First-principles data

According to r²SCAN, a (111)-oriented surface of hafnium gallium silicide Hf2GaSi in P2_1/m, no. 11 has a surface energy per unit area of 1.8 J/m².
At the BEEF-vdW level, Cu3Ag intermetallic in P4/nmm, no. 129 shows a ρ of 8.87 g cm⁻³, an E_compound − E_competing phases of 51 meV per atom and a DOS(EF) of 0.31 per eV per atom.
At the r²SCAN level, As2 O8 Pb3 in R-3m, no. 166 shows an enthalpy of formation of -1.4 eV atom⁻¹. Measurements on As2 O8 Pb3 (P21/c) find a formation enthalpy of -1780.2 kJ/mol (298 K).
According to r2SCAN+rVV10, Sb1 Se4 U1 in P2_1/m, no. 11 has a sliding barrier ΔE_slide of 10.56 meV Å⁻² and a sliding barrier ΔE_slide (larger value if there are two inequivalent gaps) of 10.56 meV Å⁻².
According to the study of doping limits (r2SCAN+rVV10, against HSE06's band edges), the cadmium beryllium telluride Cd4BeTe5 in I-4, no. 82 has an n-type doping limit below the CBM of 0.21 eV, a p-type doping limit relative to the valence band maximum of -0.43 eV and a lower of the n-type and p-type doping limits of -0.43 eV.
According to DD-r2SCANH with spin-orbit coupling, the silver titanium oxide Ag2TiO3 in C2/c, no. 15 has a DD-r²SCANH Eg(min. direct) − Eg(fundamental) of 0.07 eV.
At the r²SCAN level, B20 PdGa shows a volume of 15 Å^3/atom. Experimentally, PdGa (P213) has a volume of 14.68 Å³/atom (295 K, diffraction).
At the r²SCAN level, a (111)-oriented surface of calcium yttrium selenide CaY2Se4 in P2/m, no. 10 shows an ionization energy of 5.5 eV.